Simulation summary

When trigonal SnSSe in #156 is calculated with MACE-MPA-0+D3(BJ) (machine-learned potential), the cell volume per atom is 24.0 Å³ per atom. When orthorhombic ordered Sn$_{0.25}$Si$_{0.25}$Ge$_{0.5}$ in #25 is calculated with r²SCAN, the cell volume per atom is 25.0 Å³ per atom. When PdPt3SiGe3 in I4mm is calculated with PET-OMAD-S (machine-learned potential), the cell volume per atom is 15.3 Å³ per atom. We ran r²SCAN on monoclinic PbSi$_{5}$Ge$_{6}$ in #8 and found that its cell volume per atom is 22.7 Å³ per atom. We ran GGA-PBE on cubic intermetallic FeTi in #221 and found that its cell volume per atom is 12.9 Å³ per atom. Experimentally, it has a volume of 13.18 Å³/atom (diffraction). When Ti7CrCN3 in C2 is calculated with MACE-MPA-0 (machine-learned potential), the cell volume per atom is 12.6 Å³ per atom. When ScGa2 in Fd-3m is calculated with GGA-PBEsol, the cell volume per atom is 16.9 Å³ per atom. Measurements on ScGa2 (Imma) find a volume of 18.06 Å³/atom (diffraction). We ran PBE+D3(BJ) on hexagonal ordered In$_{0.5}$Ga$_{0.5}$Te in #186 and found that its cell volume per atom is 32.6 Å³ per atom. When tetragonal ordered Al$_{0.5}$Ga$_{0.5}$Sb in #115 is calculated with GGA-PBEsol, the cell volume per atom is 29.0 Å³ per atom. When monoclinic SnTiSi$_{2}$O$_{8}$ in #6 is calculated with GGA-PBE, the cell volume per atom is 9.8 Å³ per atom. When In2S3 in R-3 is calculated with LDA, the cell volume per atom is 22.2 Å³ per atom. In experiments on In2S3 (R-3c), the volume is 21.83 Å³/atom (diffraction). We ran LDA on tetragonal Si$_{4}$C$_{2}$SnGe in #82 and found that its cell volume per atom is 15.3 Å³ per atom. When monoclinic GeSn$_{2}$N$_{4}$ in #11 is calculated with PET-OMat-S (machine-learned potential), the cell volume per atom is 15.6 Å³ per atom. We ran SevenNet-0 (machine-learned potential) on HfC in I4/mmm and found that its cell volume per atom is 12.6 Å³ per atom. When hexagonal intermetallic WPb$_{2}$ in #180 is calculated with PET-MAD-S 1.6 (machine-learned potential), the cell volume per atom is 22.2 Å³ per atom. When MoGeO4 in Cmmm is calculated with SevenNet-0 (machine-learned potential) (remark: not the ground state; doubtful: it relaxed to a cell whose proportions differ from the given one's by over 8%), the cell volume per atom is 10.9 Å³ per atom. We ran PET-OMat-S+D3(BJ) (machine-learned potential) on In4TeSe2S in Pm and found that its cell volume per atom is 30.3 Å³ per atom. We ran GGA-PBE on hexagonal intermetallic CoAg in #187 and found that its cell volume per atom is 14.6 Å³ per atom. When tetragonal cobalt ruthenium silicide (CoRuSi$_{4}$) in #123 is calculated with LDA, the cell volume per atom is 13.4 Å³ per atom. When monoclinic WMo$_{2}$Ta$_{2}$HfC$_{6}$ in #6 is calculated with PET-OMat-S (machine-learned potential), the cell volume per atom is 11.0 Å³ per atom. We ran PBE+D3(BJ) on beta-InSe and found that its cell volume per atom is 29.5 Å³ per atom. We ran PET-OMAD-S (machine-learned potential) on hexagonal ordered Sn$_{0.5}$Si$_{0.5}$ in #186 and found that its cell volume per atom is 26.9 Å³ per atom. When trigonal zirconium molybdenum oxide (ZrMo$_{2}$O$_{8}$) in #164 is calculated with MACE-MPA-0+D3(BJ) (machine-learned potential), the cell volume per atom is 17.4 Å³ per atom. Experimentally, ZrMo2O8 (C2/c) has a volume of 13.00 Å³/atom (diffraction). We ran PBE+D3(BJ) on monoclinic InAuNI in #5 and found that its cell volume per atom is 24.5 Å³ per atom. We ran PET-OMat-S (machine-learned potential) on monoclinic Al$_{6}$As$_{2}$PSb$_{3}$ in #8 and found that its cell volume per atom is 26.3 Å³ per atom. When monoclinic Bi$_{2}$Sb$_{6}$SeS$_{5}$Te$_{6}$ in #6 is calculated with LDA, the cell volume per atom is 27.6 Å³ per atom. When rhombohedral magnesium indium aluminum oxide (MgInAlO$_{4}$) in #160 is calculated with GGA-PBEsol, the cell volume per atom is 11.2 Å³ per atom. We ran PBE+D3(BJ) on trigonal Ga$_{3}$InSe$_{2}$S$_{2}$ in #156 and found that its cell volume per atom is 24.2 Å³ per atom. We ran GGA-PBEsol on monoclinic intermetallic AgIn in #12 and found that its cell volume per atom is 20.1 Å³ per atom. When Cd2Hg2SeTe3 in Cm is calculated with Stillinger-Weber (force field), the cell volume per atom is 32.3 Å³ per atom. We ran GGA-PBEsol on orthorhombic intermetallic TiNbAl$_{6}$ in #65 and found that its cell volume per atom is 15.6 Å³ per atom. We ran r²SCAN on CoSn2 in I4/mcm and found that its cell volume per atom is 18.0 Å³ per atom. Experimentally, it has a volume of 18.42 Å³/atom (diffraction).